Computed values

When a sulfur-on-nitrogen substitution in Mn6CN2 [P-31m] (1 in every 6 substituted) is calculated with r2SCAN, the cell length a is 4.980 Å, the unit cell dimension c is 4.422 Å, the average bond length at the dopant site (6 nearest neighbors) is 2.196 Å and the lattice volume change on a per-atom basis is 4.909 %. We ran SevenNet-0+D3(BJ) (machine-learned potential) on SiSbSe3 [R-3] (remark: without LO-TO splitting) and found that its ω_max(Γ) is 483 1/cm. We ran HSE06 on epsilon-MoO3 and found that its calculated largest spacing between adjacent energy levels near the Fermi level is 3.306 eV and its calculated HOMO-LUMO energy gap ΔEHL is 3.306 eV. In experiments on MoO3 (Pnma), the band gap is 2.8 eV (powder, diffuse reflectance). When the (110) facet of MgZn2Te3 [C2221] (slab thickness = 5.9 Å) is calculated with HSE06, the ionization potential (IP) is 6.2 eV.